[PET-OMat-S (machine-learned potential)] La1 Lu1 P2 (P4/mmm): G_Hill = 49.25 GPa, Hill-averaged Young's modulus = 121.8 GPa, elastic stiffness c11 = 138.4 GPa, elastic stiffness c12 = 66.01 GPa, elastic stiffness c13 = 25.84 GPa, elastic stiffness c33 = 180.4 GPa
[PBEsol+U] cubic BaZrO3 (Pm-3m): G_Hill = 98.03 GPa, Hill-averaged Young's modulus = 245.0 GPa, elastic stiffness c11 = 323.9 GPa, elastic stiffness c12 = 82.65 GPa, elastic stiffness c44 = 85.32 GPa [experiment: shear modulus = 103 GPa (cubic perovskite), Young's modulus = 243 GPa]
[PET-OMat-S (machine-learned potential)] Co1 Ir2 Ru1 Si2 (P3m1): G_Hill = 88.98 GPa, Hill-averaged Young's modulus = 236.5 GPa, elastic stiffness c11 = 389.7 GPa, elastic stiffness c12 = 223.8 GPa, elastic stiffness c13 = 157.5 GPa, elastic stiffness c33 = 275.9 GPa
[PET-OMat-S (machine-learned potential)] Co6 Fe1 Ni1 Pt2 (Amm2): G_Hill = 70.51 GPa, Hill-averaged Young's modulus = 179.7 GPa, VRH Poisson's ratio = 0.274, isotropic aggregate V_P = 4.377 km/s, aggregate shear-wave velocity V_S = 2.442 km/s, elastic Debye temperature θ_D = 353.0 K
[DFT-HSE06] Cs2RbCrF6 (Fm-3m): G_Hill = 14.69 GPa, Hill-averaged Young's modulus = 38.54 GPa, elastic stiffness c11 = 68.73 GPa, elastic stiffness c12 = 16.71 GPa, elastic stiffness c44 = 9.83 GPa, largest single-site spin moment (m_max) = 2.588 μB
[DFT-PBEsol] Cu1 Ir1 O4 (Cmmm) (remark: doubtful): G_Hill = 52.32 GPa, Hill-averaged Young's modulus = 143.4 GPa, VRH Poisson's ratio = 0.370, isotropic aggregate V_P = 5.422 km/s, aggregate shear-wave velocity V_S = 2.461 km/s, elastic Debye temperature θ_D = 380.3 K
[DFT-r2SCAN] cesium hexafluoroosmate(V) (R-3m): G_Hill = 5.78 GPa, Hill-averaged Young's modulus = 15.63 GPa, elastic stiffness c11 = 36.75 GPa, elastic stiffness c12 = 14.34 GPa, elastic stiffness c13 = 5.56 GPa, elastic stiffness c33 = 34.98 GPa
[PET-OMat-S (machine-learned potential)] N2 Nb1 Ti1 Zr1 (R3m): G_Hill = 97.05 GPa, Hill-averaged Young's modulus = 252.7 GPa, elastic stiffness c11 = 364.4 GPa, elastic stiffness c12 = 118.8 GPa, elastic stiffness c13 = 149.2 GPa, elastic stiffness c33 = 350.2 GPa